DFT results

Li2Ni3Si (R-3m) / r2SCAN (remark: without LO-TO splitting) / maximum zone-center phonon frequency (no LO-TO splitting): 459 cm⁻¹
GaAl₄NAs₄ (#44), pressurized to 6 GPa / PBEsol (remark: without LO-TO splitting) / maximum zone-center phonon frequency (no LO-TO splitting): 720 cm⁻¹
Zn₅Se₄Te (#119), biaxial ε_∥ = -1%, (100) plane / Stillinger-Weber (force field) (remark: without LO-TO splitting) / maximum zone-center phonon frequency (no LO-TO splitting): 336 cm⁻¹
Ag₂P₂O₇ (#12), under +1.12% shear between [001] and [010] / MACE-MPA-0 (machine-learned potential) (remark: without LO-TO splitting) / maximum zone-center phonon frequency (no LO-TO splitting): 987 cm⁻¹
GaAl₃N₂P₂ (#156), biaxial ε_∥ = +3%, (0001) plane / vdW-DF2 (remark: without LO-TO splitting) / maximum zone-center phonon frequency (no LO-TO splitting): 648 cm⁻¹
BaLaAgS3 (Cmcm), +3% uniaxial strain along [001] / r2SCAN (remark: without LO-TO splitting) / maximum zone-center phonon frequency (no LO-TO splitting): 264 cm⁻¹
CaLaAgSeTe2 (Cmcm) / HSE06 (remark: without LO-TO splitting) / maximum zone-center phonon frequency (no LO-TO splitting): 161 cm⁻¹
LiNbOsSi (F-43m) / PBEsol (remark: without LO-TO splitting) / maximum zone-center phonon frequency (no LO-TO splitting): 461 cm⁻¹
HgGeS (#156) / BEEF-vdW (remark: without LO-TO splitting) / maximum zone-center phonon frequency (no LO-TO splitting): 350 cm⁻¹
Ta₂GaC MAX phase / HSE06 (remark: without LO-TO splitting) / maximum zone-center phonon frequency (no LO-TO splitting): 692 cm⁻¹
zinc-blende CdSe (F-43m), -2% biaxial strain in the (110) plane / LDA (remark: without LO-TO splitting) / maximum zone-center phonon frequency (no LO-TO splitting): 183 cm⁻¹ [experiment: unstrained CdSe (zincblende, F-43m): zone-centre TO phonon 169 cm⁻¹ (300 K)]
Mg₄Zn₃HgAs₄ (#1) / PBEsol (remark: without LO-TO splitting) / maximum zone-center phonon frequency (no LO-TO splitting): 286 cm⁻¹
Al4TeSeS2 (R3m), at 4 GPa / rev-vdW-DF2 (remark: without LO-TO splitting) / maximum zone-center phonon frequency (no LO-TO splitting): 483 cm⁻¹
Ag₃PO₄ (#164) / HSE06 (remark: without LO-TO splitting) / maximum zone-center phonon frequency (no LO-TO splitting): 1028 cm⁻¹
PbO (#198) / r2SCAN (remark: without LO-TO splitting) / maximum zone-center phonon frequency (no LO-TO splitting): 402 cm⁻¹
InMnGaF₆ (#149), biaxial ε_∥ = +1.5%, (0001) plane / PET-OMat-S (machine-learned potential) (remark: without LO-TO splitting) / maximum zone-center phonon frequency (no LO-TO splitting): 465 cm⁻¹
Zn₃HgS₃Te (#25), cell parameters taken from Cd₃HgS₃Te / r2SCAN (remark: without LO-TO splitting) / maximum zone-center phonon frequency (no LO-TO splitting): 243 cm⁻¹
Au2InGaS4 (I-4), on the lattice of Ag2InGaS4 / PBEsol (remark: without LO-TO splitting) / maximum zone-center phonon frequency (no LO-TO splitting): 323 cm⁻¹
Mg₂SiO₄ (#70) / PBEsol (remark: without LO-TO splitting) / maximum zone-center phonon frequency (no LO-TO splitting): 962 cm⁻¹ [experiment: Mg2SiO4 (Fd-3m): highest zone-centre phonon 834 cm⁻¹ (Raman)]
CaAgSCl (#166) / r2SCAN+D3(BJ) (remark: without LO-TO splitting) / maximum zone-center phonon frequency (no LO-TO splitting): 306 cm⁻¹
Mg₂Zn₂S₃Te (#160) / PBEsol (remark: without LO-TO splitting) / maximum zone-center phonon frequency (no LO-TO splitting): 390 cm⁻¹
Li6PO5I (F-43m) / r2SCAN+D4 (remark: without LO-TO splitting) / maximum zone-center phonon frequency (no LO-TO splitting): 1022 cm⁻¹
K2Te (Fm-3m) / PBEsol (remark: without LO-TO splitting) / maximum zone-center phonon frequency (no LO-TO splitting): 111 cm⁻¹
HfRu₃B (#221) / HISS+SOC (remark: without LO-TO splitting) / maximum zone-center phonon frequency (no LO-TO splitting): 667 cm⁻¹